DFT results

CuP2 (copper phosphide) (P21/c), (001) surface, 10.3 Å thick film; r²SCAN; calculated band gap 0.00 eV; vs experiment: bulk CuP2 (P21/c): band gap 1.55 eV (optical absorption edge at room temperature)
In2MnZr2Se6 (indium manganese zirconium selenide) (C2/m), (010) surface, 11.3 Å thick film; PBEsol+DMFT; calculated band gap 0.68 eV
Ca4PdPt3In2 intermetallic (P1); HSE; calculated band gap 0.00 eV
Al3GaTe2Se2 (Cm); LC-ωPBE; calculated band gap 6.00 eV
RbFeMo2O8 (rubidium iron molybdenum oxide) (P-3), (10-10) surface, 4.9 Å thick film; HSEsol (remark: not the ground state); calculated band gap 3.24 eV
Ag2Fe2Rh8AlGa3 (I4/mmm); HSE; calculated band gap 0.00 eV
Y3RhAgPdGa3 (P-6); HSE; calculated band gap 0.00 eV
Ir2Si (iridium silicide) (Pnma), (001) surface, 11.5 Å thick film; HSE; calculated band gap 0.00 eV
LuInSe2 (Cm); GGA-PBEsol (remark: doubtful: it relaxed to a cell whose proportions differ from the given one's by over 8%); calculated band gap 0.15 eV
Tl2Ga2S3Te (Pm); optB88-vdW (remark: doubtful: the gap is so narrow that the bands may be crossed or inverted); calculated band gap 0.13 eV
(010)-oriented Mg2Zn2S3Te surface (Cm), 8.0 Å thick film; r²SCAN; calculated band gap 3.15 eV
(100)-oriented ordered RbCl0.8I0.2 surface (C2/m), 6.8 Å thick film; GW (G0W0 from PBE) (remark: doubtful); calculated band gap 6.19 eV